Calculated properties

PET-MAD-S 1.6 (machine-learned potential) run on rhombohedral CuAlSSe (R3m, #160), -1.5% biaxial strain in the (11-20) plane finished: volume = 19.7 A^3/atom
PBE+U run on rutile HfO2 finished: volume = 12.7 A^3/atom [experimental value: HfO2 (P21/c): volume = 11.53 Å³/atom (diffraction)]
DFT (PBEsol) run on Hg2SSe (Cm), +2.4% biaxial strain in the (001) plane finished: energy relative to the unstrained structure = 5.369 meV per atom, average in-plane stress (tensile positive) = 1.392 GPa
r2SCAN+rVV10 run on rhombohedral InGa4As2Sb3 (R3m, #160), +3% biaxial strain in the (0001) plane (remark: doubtful) finished: density of states within about 0.2 eV of the Fermi energy = 0.027 states/eV per atom
rev-vdW-DF2 run on TaMoSe4, sheet finished: density of states within about 0.2 eV of the Fermi energy = 0.588 states/eV per atom
HSE06@PBE run on trigonal Cd3MgSe3Te (P3m1, #156) finished: computed bandgap = 1.45 eV
DFT (r2SCAN) run on spinel Mg2SiO4 finished: formation energy from the elements = -3.08 eV/atom [experimental value: formation enthalpy = -2133 kJ/mol, or -3.1584 eV/atom (γ, 298 K)]
MS2 run on tetragonal AgGaHf2O6 (P4/mmm, #123) finished: computed bandgap = 0.00 eV
DFT (PBE) run on cubic LiMgAs (F-43m, #216), +1.5% uniaxial strain along [001], other dimensions held finished: ε_s = 13.2
GFN1-xTB (tight binding) run on ZB GaAs, +0.75% biaxial strain in the (110) plane finished: volume = 24.3 A^3/atom [experimental value: unstrained GaAs (F-43m): volume = 22.59 Å³/atom (diffraction)]
DFT (r2SCAN) run on monoclinic SnGeSb2Te5 (Cm, #8), -1% uniaxial strain along [001] finished: volume = 32.8 A^3/atom
DFT (PBE) run on wurtzite Si0.5Ge0.5 finished: formation energy from the elements = 0.04 eV/atom
WC run on NaCl-type SnSb finished: density of states within about 0.2 eV of the Fermi energy = 0.467 states/eV per atom, mean Fermi velocity ⟨v_F⟩ = 13.29 10⁵ m/s
MACE-MPA-0 (machine-learned potential) run on cubic SbRb3 finished: volume = 42.8 A^3/atom
Stillinger-Weber (force field) run on tetragonal ordered CdS0.5Se0.5 (P-4m2, #115), -2% uniaxial strain along [100] finished: energy relative to the unstrained structure = 3.095 meV per atom, uniaxial stress (tension positive) = -1.892 GPa
DFT (r2SCAN) run on trigonal Cd3SnSe3Te (P3m1, #156), on the lattice of Cd3ZnSe3Te (remark: without LO-TO splitting) finished: highest-frequency Γ mode without LO–TO splitting = 217 cm^-1